Task: estimate the Hartree-Fock result for ordered W0.25Mo0.75S0.25Se1.75 (P3m1) (remark: doubtful: the k-mesh, or the interpolation on it, may be too coarse).
Answer: theoretical band gap 3.43 eV

Task: estimate the HSE06+D3(BJ) result for ordered Ti0.5Hf0.5SSe (P-3m1) (P = 6 GPa).
Answer: theoretical band gap 0.00 eV

Task: estimate the MS0 result for PdIn2 (I4/mcm) ((100) plane strained biaxially by +0.8%).
Answer: theoretical band gap 0.00 eV

Q: What does HSE06 give for MgLaCuZn (Imm2)?
A: The theoretical band gap is 0.00 eV.

Q: What does HSE06 give for BeZnTe2 (Pmn21)?
A: The theoretical band gap is 2.68 eV.

Q: What does HSE06 give for CaIn4Sb2 (C2/m)?
A: The theoretical band gap is 0.00 eV.

Q: What does optB88-vdW give for ordered In0.2Ga0.8P (R3m) (-2% strain applied along the [0001] axis)?
A: The theoretical band gap is 1.00 eV.

Q: What does HSE06 give for Ba2N2H (C2/c) (+2% biaxial strain in the (001) plane)?
A: The theoretical band gap is 0.00 eV.

Q: What does LDA give for Mg4Se3S (Pm-3m)?
A: The theoretical band gap is 1.91 eV.

Task: estimate the WC result for K2NaAgO2 (P-4m2).
Answer: theoretical band gap 0.71 eV

Task: estimate the GLLB-SC result for Al3P2Sb (I-4m2) (+2% biaxial strain in the (001) plane).
Answer: theoretical band gap 1.95 eV

Task: estimate the RS-DDH result for cristobalite-type boron arsenate (I-4) ((110) plane strained biaxially by +2.4%).
Answer: theoretical band gap 8.17 eV

Task: estimate the mBEEF result for ScRhAu2 (P4/mmm) (-1.5% strain applied along the [110] axis).
Answer: theoretical band gap 0.00 eV

Task: estimate the HISS+SOC result for TiTaAlC (P63mc).
Answer: theoretical band gap 0.00 eV

Task: estimate the LDA result for ScAlN2 (P4/mmm) (+3.6% biaxial strain in the (001) plane, other dimensions held).
Answer: theoretical band gap 0.58 eV

Q: What does HISS give for cadmium carbodiimide (R-3m)?
A: The theoretical band gap is 4.26 eV.

Task: estimate the rVV10 result for Sb2N4Se3S (Cm).
Answer: theoretical band gap 0.00 eV

Q: What does HISS give for wurtzite boron monophosphide?
A: The theoretical band gap is 1.97 eV.
As measured, BP (F-43m) has a band gap of 2.0 eV (300 K).

Q: What does r²SCAN give for Mn4Zn3GaSi4 (Amm2) (same cell size and shape as Mn4Zn3GaGe4)?
A: The theoretical band gap is 0.00 eV.

Task: estimate the r²SCAN result for Al5N2P2As (Imm2).
Answer: theoretical band gap 1.49 eV

Q: What does HSE06 give for ordered Mg0.25Hg0.25Zn0.5S (P3m1)?
A: The theoretical band gap is 2.01 eV.

Q: What does r²SCAN give for Hf2ZnN (R-3m)?
A: The theoretical band gap is 0.00 eV.

Task: estimate the HISS result for orthorhombic tridymite (SiO2) (C2221) (+2% biaxial strain in the (100) plane).
Answer: theoretical band gap 8.18 eV
In the lab, unstrained SiO2 (amorphous) shows a band gap of 8.9 eV (approximate).

Task: estimate the LDA result for La4Cu3Ge (Pmm2) (+1.6% biaxial strain in the (001) plane).
Answer: theoretical band gap 0.00 eV